Benchmark for CHN5O3 (Cc)

Volume
- calculated, r2SCAN+D3(BJ): 10.9 Å³/atom
- calculated, vdW-DF2: 11.42 Å³/atom
- calculated, PET-MAD-S 1.6+D3(BJ) (machine-learned potential): 11 Å³/atom
- calculated, SevenNet-0+D3(BJ) (machine-learned potential): 11.59 Å³/atom
- calculated, LDA: 10.21 Å³/atom
- calculated, HSE06+D3: 11.35 Å³/atom
- calculated, r2SCAN+rVV10: 10.59 Å³/atom
- calculated, rVV10: 10.93 Å³/atom
- experiment: 11.22 Å³/atom (173 K, diffraction)